First-principles data

Calculations on tetragonal Ti4IrAu (P4/mmm) (on the lattice of Ti4IrCu) with PET-OMat-S (machine-learned potential) (remark: without LO-TO splitting) yield a highest-frequency Γ mode without LO–TO splitting of 351 cm-1.
Calculations on monoclinic RbAsS2 (Cc) (+2% biaxial strain in the (010) plane, other dimensions held) with r2SCAN (remark: without LO-TO splitting) yield a highest-frequency Γ mode without LO–TO splitting of 435 cm-1.
Calculations on ScGaN2 (Cm) (+2% uniaxial strain along [010], other dimensions held) with PBEsol (remark: without LO-TO splitting) yield a highest-frequency Γ mode without LO–TO splitting of 677 cm-1.
Calculations on trigonal Y3As2Bi (P-3m1) (-1.6% biaxial strain in the (0001) plane) with r2SCAN (remark: without LO-TO splitting) yield a highest-frequency Γ mode without LO–TO splitting of 207 cm-1.
Calculations on tetradymite-type Bi2Se2Te with GFN1-xTB (tight binding) (remark: without LO-TO splitting) yield a highest-frequency Γ mode without LO–TO splitting of 208 cm-1. Experimentally, it has a highest zone-centre phonon of 159 cm⁻¹ (rhombohedral tetradymite-type, 300 K, polarised micro-Raman).
Calculations on HfTi2N2 (Immm) with HISS (remark: without LO-TO splitting) yield a highest-frequency Γ mode without LO–TO splitting of 641 cm-1.
With PBEsol, we obtain for trigonal In2Ga2PAs3 (P3m1) (at 6 GPa) (remark: without LO-TO splitting) a highest-frequency Γ mode without LO–TO splitting of 350 cm-1.
Calculations on trigonal TiNb2Si2C5 (P3m1) with PET-MAD-S 1.6 (machine-learned potential) (remark: without LO-TO splitting) yield a highest-frequency Γ mode without LO–TO splitting of 825 cm-1.
With HSE06+D3(BJ), we obtain for rhombohedral P2Sb2S3 (R-3m) (remark: without LO-TO splitting) a highest-frequency Γ mode without LO–TO splitting of 475 cm-1.
With HSE06, we obtain for tetragonal HfRu2Cd (P4/mmm) (remark: without LO-TO splitting) a highest-frequency Γ mode without LO–TO splitting of 235 cm-1.
With PBEsol, we obtain for rhombohedral BiGaF6 (R-3) (remark: without LO-TO splitting) a highest-frequency Γ mode without LO–TO splitting of 573 cm-1.
With EAM (force field), we obtain for Ta4W2Ti3 (P-3m1) (remark: without LO-TO splitting) a highest-frequency Γ mode without LO–TO splitting of 265 cm-1.
With r2SCAN, we obtain for rhombohedral CaSb2SnO6 (R3) (+0.75% shear strain between [1-100] and [0001]) (remark: without LO-TO splitting) a highest-frequency Γ mode without LO–TO splitting of 718 cm-1.
With MACE-MPA-0 (machine-learned potential), we obtain for orthorhombic SnSi7C2Ge6 (Imm2) (remark: without LO-TO splitting) a highest-frequency Γ mode without LO–TO splitting of 472 cm-1.
Calculations on cubic CaPdAg4 (F-43m) with r2SCAN (remark: without LO-TO splitting) yield a highest-frequency Γ mode without LO–TO splitting of 256 cm-1.
Calculations on tetragonal LiLuS2 (I41/amd) with PBEsol (remark: without LO-TO splitting) yield a highest-frequency Γ mode without LO–TO splitting of 298 cm-1.